MACE-MPA-0 (machine-learned potential) run on lithium tantalate [Cmcm, #63] finished: ΔE (vs. Pnma phase) = 56.97 meV per atom
PBE run on Co₃PtSiGe [Pm, #6] finished: E_form = -0.28 eV atom⁻¹
PBE+D3(BJ) run on SbSeBr [Pnma] finished: D_calc = 5.519 g/cm^3, average nearest-neighbour interatomic distance = 2.763 Å, a-axis lattice constant = 8.260 Å, b = 3.997 Å, c lattice constant = 10.23 Å, mean bond length between the Sb site and its 5 nearest neighbours = 2.834 Å; vs experiment: density = 5.57 g/cm³ (298 K, X-ray); SbSeBr (Pnma): a = 8.321, b = 4.017, c = 10.23 Å (film, X-ray diffraction, on the paper's own axes)
PET-OMat-S (machine-learned potential) run on Ti₃Pd₃GeSi₂ [P6̄2m, #189] finished: C44 = 85.50 GPa, polycrystalline Poisson's ratio ν (Hill average) = 0.327, longitudinal acoustic velocity (polycrystalline average) = 5.758 km/s, shear sound speed (polycrystalline) = 2.920 km/s, elastic-constant Debye temperature TD = 391.9 K
PBEsol run on hafnium molybdenum nitride (Hf₄MoN₅) [R3̄m, #166] (remark: doubtful) finished: E_form = -1.65 eV atom⁻¹
r2SCAN run on Hf2ZrVO8 [Cmmm], -2.4% biaxial strain in the (001) plane finished: a-axis lattice constant = 6.527 Å, b = 6.566 Å, c lattice constant = 6.448 Å, D_calc = 7.538 g/cm^3, average nearest-neighbour interatomic distance = 1.975 Å, min. Zr–1NN distance = 2.026 Å
PET-MAD-S 1.6 (machine-learned potential) run on Cu4BN2Cl [P4/mmm] finished: E_form = 0.07 eV atom⁻¹
SevenNet-0 (machine-learned potential) run on scheelite-type potassium perruthenate, +1.5% equibiaxial strain in (110) finished: ΔE vs. the undeformed cell = 0.717 meV per atom, average in-plane stress (σxx + σyy)/2 (tensile > 0) = 0.408 GPa
r2SCAN run on GeSi₃O₈ [C2/m, #12], +1% strain applied along the [001] axis finished: electron band mass = 0.48 mₑ
MACE-MPA-0 (machine-learned potential) run on magnesium titanium tin oxide (Mg₂TiSnO₆) [R3, #146] finished: bulk modulus B0 = 153 GPa
MS2 run on RhCo [P-6m2] finished: density of electronic states g(E) within roughly 0.2 eV on either side of the Fermi level = 0.893 states/eV per atom, average Fermi velocity = 4.157 10⁵ m/s, spin polarization near the Fermi level = -35.56 %, highest spin magnetic moment among all atomic sites = 2.071 μ_B
PBEsol run on PdCuPtSn intermetallic [F4̄3m, #216] (remark: doubtful: it includes the strain energy of another functional's geometry) finished: E_form = -0.37 eV atom⁻¹
HSE06 run on Rb₂Cd₂Cl₃I₃ [P4̄m2, #115], cell parameters taken from Cs₂Cd₂Cl₃I₃ finished: computed bandgap = 1.32 eV
PBE run on AsTe [Fm-3m], +2.4% uniaxial strain along [111], other dimensions held finished: average nearest-neighbour interatomic distance = 2.985 Å, min. As–1NN distance = 2.985 Å, distance from As to its farthest first-shell neighbor = 2.985 Å
CHGNet 0.3.0 (machine-learned potential) run on manganese copper fluoride (MnCuF₄) [Cmmm, #65] (remark: without LO-TO splitting) finished: highest-frequency Γ mode without LO–TO splitting = 352 1/cm
PBE+D3(BJ) run on lithium sodium oxide (LiNaO) [P4/nmm, #129], -2.4% equibiaxial strain in (001) finished: ΔE vs. the undeformed cell = 4.951 meV per atom, average in-plane stress (σxx + σyy)/2 (tensile > 0) = -3.500 GPa
SevenNet-0 (machine-learned potential) run on titanium hafnium carbide (TiHfC₂) [R3m, #160] finished: bulk modulus B0 = 167 GPa
r2SCAN run on Zn2As2O7 [C2/m], +2% uniaxial strain along [010] finished: a-axis lattice constant = 6.605 Å, b = 8.651 Å, c lattice constant = 4.769 Å, D_calc = 4.937 g/cm^3, average nearest-neighbour interatomic distance = 1.754 Å, min. O–1NN distance = 1.686 Å
SevenNet-0 (machine-learned potential) run on cadmium sulfate [Cmcm, #63] finished: E_form = -1.39 eV atom⁻¹; vs experiment: CdSO4 (Pmn21): formation enthalpy = -926.17 kJ/mol (298 K)
PBE run on manganese nickel phosphide (MnNiP) [P6̄2m, #189] finished: a-axis lattice constant = 5.861 Å, c lattice constant = 3.457 Å, D_calc = 7.006 g/cm^3, average nearest-neighbour interatomic distance = 2.261 Å
PBE run on SrMnSn₂ intermetallic [I4/mmm, #139] (remark: not the ground state) finished: a-axis lattice constant = 4.454 Å, c lattice constant = 22.95 Å, D_calc = 5.543 g/cm^3, average nearest-neighbour interatomic distance = 2.995 Å
r2SCAN run on yttrium zinc oxide (Y₂ZnO₄) [R3m, #160], -4.5% equibiaxial strain in (112̄0) finished: computed bandgap = 2.70 eV
PBE+D3(BJ) run on tin cadmium oxide (Sn₅CdO₆) [Pmm2, #25], -0.5% equibiaxial strain in (001) (remark: doubtful) finished: density of electronic states g(E) within roughly 0.4 eV on either side of the Fermi level = 0.129 states/eV per atom
LAK run on cobalt hafnium silicide (Co₄Hf₄Si₇) [I4/mmm, #139], +1% strain applied along the [001] axis finished: density of electronic states g(E) within roughly 0.4 eV on either side of the Fermi level = 0.388 states/eV per atom